Calculations on MgCd2ZnO4 (Pm) (+3% uniaxial strain along [001]) with HSE06@PBE yield a computed E$_{g}$^dir of 2.024 eV.

Calculations on a two-dimensional crystal of ZrSnS$_{4}$ (uniaxial ΔL/L$_{0}$ = +1% along the in-plane direction orthogonal to a shortest lattice vector) with HSE06 yield a computed E$_{g}$^dir of 1.739 eV.

Calculations on La$_{2}$WO$_{6}$ (P2$_{1}$2$_{1}$2$_{1}$, No. 19) (+2% [010] uniaxial strain) with PBEsol yield a computed E$_{g}$^dir of 3.349 eV.

With HSE06@PBE, we obtain for AlB7N8 (Pmm2) (at 1 GPa) a computed E$_{g}$^dir of 4.050 eV.

With HSE06@PBE, we obtain for AsF$_{5}$ (I4/m, No. 87) a computed E$_{g}$^dir of 6.127 eV.

Experimentally, MgSiN2 (Pna21) has a smallest direct gap of 6.35 eV (film, optical transmittance). With HSE06@PBE, we obtain for β-NaFeO2-type MgSiN$_{2}$ a computed E$_{g}$^dir of 5.950 eV.

With HSE06, we obtain for Cs$_{2}$Cu$_{2}$Br$_{3}$Cl$_{3}$ (Fmm2, No. 42) a computed E$_{g}$^dir of 0.266 eV.

With HSE06@PBE, we obtain for Mg$_{2}$CdZn$_{3}$O$_{6}$ (P3m1, No. 156) (biaxial ε$_{∥}$ = +2%, (0001) plane) a computed E$_{g}$^dir of 1.950 eV.

Calculations on HgZnPI (Pmm2, No. 25) (+2% (001) biaxial strain, out-of-plane dimension fixed) with PBEsol yield a computed E$_{g}$^dir of 1.099 eV.

Measurements on CaTiO3 (orthorhombic perovskite, Pnma) find a smallest direct gap of 3.5 eV (Gamma-Gamma, approximate). Calculations on CaTiO$_{3}$ (P4mm, No. 99) with HSEsol yield a computed E$_{g}$^dir of 4.363 eV.

With PBE0@PBE, we obtain for Ge$_{3}$Si$_{7}$ (Cm, No. 8) a computed E$_{g}$^dir of 2.055 eV.

Calculations on SnGeSe$_{4}$ (I$\bar{4}$, No. 82) with r²SCAN yield a computed E$_{g}$^dir of 1.842 eV.